Simulation summary

r2SCAN+rVV10 run on NaCuTe (P6_3/mmc) finished: atomic volume = 23.3 Å³/atom [lab value: NaCuTe (P4/nmm): volume 22.73 Å³/atom (diffraction)]
isotropic Eliashberg theory in PBEsol run on ReB3 (P-6m2) finished: isotropic Eliashberg Tc = 0.0 K
DFT-r2SCAN run on KY2CuO4 (P-3m1) finished: magnetic moment = 0.00 Bohr magnetons per atom
DFT-r2SCAN run on ZnSi2P3 (Imm2) finished: ρ = 3.18 g cm⁻³, E_compound − E_competing phases = 108 meV per atom, cohesive energy Ec = 3.72 eV atom⁻¹, Fermi-level density of states = 0.17 per eV per atom
DFT-PBEsol run on PrPd5Cu2 (I4/mmm) finished: modulus of rigidity (G) = 51 GPa, elastic modulus = 137 GPa
the Bethe-Salpeter equation (on r2SCAN's bands) run on AgNbMoO6 (P2_1), gap: HSE06 finished: lowest singlet exciton binding energy from the Bethe–Salpeter equation = 0.557 eV, energy of the first bright exciton relative to the lowest singlet exciton = 165 meV, energy of the first non-dark singlet exciton relative to the lowest singlet = 91 meV, total oscillator strength of the lowest bright exciton = 0.36 per nm³, f_osc (first bright exciton, optimal polarization) = 1.1 per nm³, singlet–triplet energy gap ΔEST = 88.1 meV
r2SCAN+rVV10 run on TlGeI2Cl (Cm) finished: ρ = 5.12 g cm⁻³, E_compound − E_competing phases = 57 meV per atom, cohesive energy Ec = 2.76 eV atom⁻¹
r2SCAN+rVV10 run on KPdTlP2 (Cmcm) finished: magnetic moment = 0.00 Bohr magnetons per atom
r2SCAN+rVV10 run on ferroelectric RbH2PO4 (Fdd2) finished: ρ = 2.93 g cm⁻³, E_compound − E_competing phases = -16 meV per atom, cohesive energy Ec = 4.55 eV atom⁻¹ [lab value: RbH2PO4 (tetragonal, I-42d): density 2.8 g/cm³ (single crystal, 298 K)]
DFT-r2SCAN run on Sr2Ca3Ge3 (I4cm) finished: ρ = 3.60 g cm⁻³, E_compound − E_competing phases = 30 meV per atom, cohesive energy Ec = 3.39 eV atom⁻¹, Fermi-level density of states = 0.13 per eV per atom
DFT-r2SCAN run on Cs2Cu2SnS4 (C2), temperature: 300 finished: phonon thermal conductivity κph in the direction where it is highest, from the Boltzmann equation with r2SCAN at 300 K = 0.67 W/m-K, mean κ_lat at 300 K with no phonon–isotope scattering (r2SCAN phonon BTE) = 0.43 W/m-K, mode-averaged phonon linewidth normalized by frequency at 300 K with the r2SCAN meta-GGA = 5.8 %, relative coherence contribution to the lattice thermal conductivity at 300 K (r2SCAN) = 26 %, relative weight of four-phonon processes in the scattering of heat-conducting phonons at 300 K (r2SCAN Boltzmann transport) = 19 %, Λ50 at 300 K (phonon BTE, r2SCAN) = 6.9 nm
r2SCAN+rVV10 run on HoMo6Se6S2 (R-3) finished: atomic volume = 19.6 Å³/atom
DFT-HSE06 run on Ba2OBr2 (Ibam) finished: theoretical bandgap = 4.42 eV
DFT-PBEsol run on ThMg2 (Fd-3m) finished: ω_log = 7.0 meV, London magnetic penetration depth of the defect-free crystal = 67 nm, superconducting coherence length in the clean limit = 260 nm, relative spread of the superconducting gap Δk across the Fermi surface = 51 %, λep⟨(ħω)²⟩ = 73 meV²
r2SCAN, of the electrons alone, at long wavelengths run on InTeI (Pmmn) finished: Δn = 0.621, index of refraction = 2.950
DFT-PBEsol run on BaGaAl3 (I4mm), wavelength: 250, thickness: 10 finished: b* = 0.00, chroma √(a*² + b*²) = 1, total solar absorptance of a smooth, flat surface = 37 %, visible light transmission (VLT) at 10 nm film thickness = 13 %, hyperbolic bandwidth = 0.00 eV, 250 nm reflectivity contrast between light polarizations = 2 points